Computed values

revPBE+D3 run on Li₂In₂GeSe₆ (space group Cc) finished: lattice parameter along the a axis = 12.572 angstrom, lattice constant b = 7.247 angstrom, lattice constant c = 12.588 angstrom, interaxial angle β = 110.83 °; vs measured: a = 12.723, b = 7.453, c = 12.67 Å (single crystal, 296 K, single-crystal diffraction, on the paper's own axes)
BLYP run on KOH (space group P2₁/c) finished: lattice parameter along the a axis = 6.189 angstrom, lattice constant b = 4.049 angstrom, lattice constant c = 8.180 angstrom, interaxial angle β = 114.85 °; vs measured: a = 5.947 Å (77 K, neutron powder diffraction, on the paper's own axes)
r2SCAN-L run on AlB2-type ZrB₂ (space group P6/mmm) finished: lattice parameter along the a axis = 3.164 angstrom, lattice constant c = 3.556 angstrom; vs measured: a = 3.167, c = 3.531 Å (AlB2-type hexagonal (C32), ceramic, X-ray diffraction)
MS2 run on L12 ScAl3 (space group Pm-3m) finished: lattice parameter along the a axis = 4.083 angstrom; vs measured: a = 4.103 Å (L12 ordered cubic, 300 K)
DFT-PBE run on PbFCl-type LaOCl finished: lattice parameter along the a axis = 4.133 angstrom, lattice constant c = 6.993 angstrom; vs measured: a = 4.107, c = 6.865 Å (powder X-ray diffraction)
revPBE+D3 run on zircon-type EuVO₄ finished: lattice parameter along the a axis = 7.281 angstrom, lattice constant c = 6.406 angstrom; vs measured: a = 7.241, c = 6.368 Å (zircon, 300 K, powder XRD)
revPBE+D3 run on D022 NbAl₃ (space group I4/mmm) finished: lattice parameter along the a axis = 3.784 angstrom, lattice constant c = 8.456 angstrom; vs measured: a = 3.848, c = 8.615 Å (tetragonal)
r2SCAN+D4 run on BaTi4O9 (space group Pmmn) finished: lattice parameter along the a axis = 3.778 angstrom, lattice constant b = 14.542 angstrom, lattice constant c = 6.306 angstrom; vs measured: a = 3.794, b = 14.527, c = 6.293 Å (on the paper's own axes)
DFT-HSE06 run on rock-salt TiN (space group Fm-3m) finished: lattice parameter along the a axis = 4.207 angstrom; vs measured: a = 4.235 Å (NaCl type)
DFT-PBEsol run on cotunnite-type CaH2 (space group Pnma) finished: lattice parameter along the a axis = 5.805 angstrom, lattice constant b = 3.530 angstrom, lattice constant c = 6.679 angstrom; vs measured: a = 5.97, b = 3.602, c = 6.834 Å (150 K, diffraction, on the paper's own axes)
rVV10 run on Dy₂S₃ (space group Pnma) finished: lattice parameter along the a axis = 7.360 angstrom, lattice constant b = 3.908 angstrom, lattice constant c = 15.287 angstrom; vs measured: a = 7.284, b = 3.881, c = 15.143 Å (diffraction, on the paper's own axes)
DFT-HSE06 run on Co2TiGa (space group Fm-3m) finished: lattice parameter along the a axis = 5.885 angstrom; vs measured: a = 5.848 Å (L2_1)
RPBE run on LBO (LiB3O5) (space group Pna21) (remark: it relaxed far from the starting structure) finished: lattice parameter along the a axis = 9.711 angstrom, lattice constant b = 7.658 angstrom, lattice constant c = 4.878 angstrom; vs measured: a = 8.501, b = 7.404, c = 5.211 Å (198 K, diffraction, on the paper's own axes)
r2SCAN+D4 run on ottemannite Sn₂S₃ (space group Pnma) finished: lattice parameter along the a axis = 9.013 angstrom, lattice constant b = 3.764 angstrom, lattice constant c = 14.313 angstrom; vs measured: a = 8.864, b = 3.747, c = 14.02 Å (diffraction, on the paper's own axes)
DFT-PBEsol run on Ba3Dy2P4S16 (space group Pbcn) finished: lattice parameter along the a axis = 18.906 angstrom, lattice constant b = 10.192 angstrom, lattice constant c = 12.505 angstrom; vs measured: a = 19.112, b = 10.265, c = 12.602 Å (293 K, diffraction, on the paper's own axes)
r2SCAN+rVV10 run on B₂S₃-I finished: lattice parameter along the a axis = 3.961 angstrom, lattice constant b = 10.724 angstrom, lattice constant c = 18.718 angstrom, interaxial angle β = 97.88 °
revPBE+D3 run on fcc Pd finished: lattice parameter along the a axis = 3.865 angstrom; vs measured: a = 3.89 Å (cubic)
LAK run on Ni₂ZrSn (space group Fm3̄m) finished: lattice parameter along the a axis = 6.359 angstrom; vs measured: a = 6.27 Å (MnCu2Al type (Heusler), X-ray powder diffraction)
PBE0 run on CsBa₂SnS₄Cl (space group P2₁/c) finished: lattice parameter along the a axis = 10.017 angstrom, lattice constant b = 8.918 angstrom, lattice constant c = 12.703 angstrom, interaxial angle β = 91.04 °
HSE06+D3 run on EuZn2P2 (space group P-3m1) finished: lattice parameter along the a axis = 4.019 angstrom, lattice constant c = 6.853 angstrom; vs measured: a = 4.085, c = 7.002 Å (trigonal anti-La2O3 (CaAl2Si2) type, single crystal, 213 K, single-crystal X-ray diffraction)
r2SCAN0 run on natrotantite (Na₂Ta₄O₁₁) finished: lattice parameter along the a axis = 6.176 angstrom, lattice constant c = 36.492 angstrom; vs measured: a = 6.209, c = 36.619 Å (natrotantite)
DFT-PBE run on Mo₂S₃ (space group P2₁/m) finished: lattice parameter along the a axis = 6.164 angstrom, lattice constant b = 3.206 angstrom, lattice constant c = 8.677 angstrom, interaxial angle β = 102.82 °
DFT-PBE run on Sr₂Nb₂O₇ (space group Cmc2₁) finished: lattice parameter along the a axis = 3.974 angstrom, lattice constant b = 27.239 angstrom, lattice constant c = 5.795 angstrom; vs measured: a = 3.933, b = 26.726, c = 5.683 Å (diffraction, on the paper's own axes)
vdW-DF-cx run on Cs₂Hg₃S₄ (space group Ibam) finished: lattice parameter along the a axis = 6.245 angstrom, lattice constant b = 11.642 angstrom, lattice constant c = 14.269 angstrom; vs measured: a = 6.278, b = 11.601, c = 14.431 Å (293 K, diffraction, on the paper's own axes)
DFT (LDA) run on Co2TiSi (space group Fm-3m) finished: lattice parameter along the a axis = 5.621 angstrom; vs measured: a = 5.744 Å (powder XRD)
DFT-PBE run on double perovskite Sr₂AlNbO₆ finished: lattice parameter along the a axis = 7.849 angstrom; vs measured: a = 7.786 Å (experimental cell edge)
DFT-PBEsol run on TlTaS3 (space group Pnma) finished: lattice parameter along the a axis = 9.139 angstrom, lattice constant b = 3.464 angstrom, lattice constant c = 14.152 angstrom; vs measured: a = 9.228, b = 3.503, c = 14.209 Å (diffraction, on the paper's own axes)
DFT-PBEsol run on MnP-type PtSi finished: lattice parameter along the a axis = 5.573 angstrom, lattice constant b = 3.610 angstrom, lattice constant c = 5.920 angstrom; vs measured: a = 5.93 Å (oP8, on the paper's own axes)
LAK run on δ-AuSn (space group P6₃/mmc) finished: lattice parameter along the a axis = 4.472 angstrom, lattice constant c = 5.817 angstrom; vs measured: a = 4.323, c = 5.517 Å (δ)
PBE+D3 run on CsInCl₃ (space group I4/m) finished: lattice parameter along the a axis = 17.044 angstrom, lattice constant c = 11.073 angstrom
DFT-r2SCAN run on PbSiO3 (space group P2/c) finished: lattice parameter along the a axis = 11.248 angstrom, lattice constant b = 7.058 angstrom, lattice constant c = 13.032 angstrom; vs measured: a = 11.195, b = 7.037 Å (single crystal, single-crystal X-ray diffraction, on the paper's own axes)
DFT-r2SCAN run on Li₂PbGeS₄ (space group I4̄2m) finished: lattice parameter along the a axis = 6.523 angstrom, lattice constant c = 7.871 angstrom; vs measured: a = 6.522, c = 7.76 Å